| Crystal | Symmetry | System | Theory | Remark | Result | experimental value |
|---|---|---|---|---|---|---|
| monoclinic AlTaO₄ | C2/m | -2% (001) biaxial strain | DFT-PBEsol | - | cell volume per atom 11.5 Å³ per atom | unstrained AlTaO4 (C2/m): volume = 11.73 Å³/atom (diffraction) |
| chalcopyrite CuInSe₂ | - | ε_[110] = +0.75%, uniaxial | MACE-MPA-0 (machine-learned potential) | - | cell volume per atom 25.5 Å³ per atom | unstrained CuInSe2 (I-42d): volume = 24.24 Å³/atom (diffraction) |
| wurtzite ZnSe | P6₃mc | +1.2% (101̄0) biaxial strain | Stillinger-Weber (force field) | - | cell volume per atom 23.1 Å³ per atom | unstrained ZnSe (P63mc): volume = 22.39 Å³/atom (diffraction) |
| orthorhombic PdSn₄ | Ccce | ε_biax = -2.25% in the (100) plane, all other strains zero | r2SCAN+rVV10 | doubtful | electronic DOS in a window of about ±0.2 eV centered on the Fermi energy 0.334 states/eV per atom | - |